1. (11-20)-oriented rhombohedral Ga4AlP5 surface (R3m), t_film = 7.6 Å: PBEsol VBM depth below vacuum 5.49 eV
2. rhombohedral GeBi2Te4 (R-3m): PW91 calculated minimum direct band gap 0.353 eV; vs lab value: band gap 0.18 eV
3. TiTaCN (R3m), V substituting for Ti, 1 in 13: r2SCAN+D3(BJ) near-Fermi-level density of states (DOS, window half-width ≈ 0.4 eV) 0.317 states/eV per atom
4. tetragonal LaIrGe3 (I4mm), neutral vacant lanthanum site, supercell size: 25 atoms, reference: pure elements: RPBE (remark: doubtful: it includes the strain energy of another functional's geometry) E_f 3.75 eV
5. (110)-oriented rock-salt lithium fluoride surface, t_film = 4.3 Å: SevenNet-0 (machine-learned potential) γ_surf 0.76 J/m^2; vs lab value: LiF (Fm-3m): surface energy 0.34 J/m² (experimental)
6. (10-10)-oriented trigonal ScInGa2O6 surface (P-3m1), t_film = 8.6 Å: PBE+rVV10L calculated energy band gap 1.86 eV
7. BiSeI (Pnma): MACE-MPA-0 (machine-learned potential) volume 38.3 Å3/atom; vs lab value: volume 32.34 Å³/atom (293 K, diffraction)
8. (11-20)-oriented wurtzite aluminum nitride surface, t_film = 4.7 Å: LDA E_vac − E_CBM 3.48 eV; vs lab value: AlN (wurtzite, P63mc): electron affinity 1.9 eV (298 K)
9. BaSiN2 (Cmce), (001) surface, 3.8 Å film: HSE06@PBE VBM depth below vacuum 3.57 eV
10. monoclinic Ge3Si3N8 (Cc), neutral vacant nitrogen site (site 4 of 8), 28-atom simulation cell: LDA total spin magnetic moment of the cell 1 μ_B, largest single-site spin moment (m_max) 0.306 μ_B
11. CdZnSeTe (R3m), (11-20) surface, 4.3 Å film: HSE06 calculated energy band gap 2.97 eV
12. monoclinic AlPN2 (C2/m), ultrathin sheet, layer number N = 1: rev-vdW-DF2 VBM depth below vacuum 6.16 eV
13. tetragonal Cs2PbGeI4Br2 (I4/mmm): PBEsol max. Γ phonon freq. (computed cell) 151.6 1/cm
14. (010)-oriented monoclinic PtNiCu2 surface (Cm), t_film = 6.6 Å: BLYP (remark: doubtful: it includes the strain energy of another functional's geometry) γ_surf 1.51 J/m^2
15. TiSn3S4Te4 (C2/m): r2SCAN volume 27.9 Å3/atom
16. trigonal nickel gallium sulfide (NiGa2S4) (P-3m1), ultrathin sheet, layer number N = 1: PBE+D3(BJ) (remark: not the ground state) largest single-site spin moment (m_max) 1.277 μ_B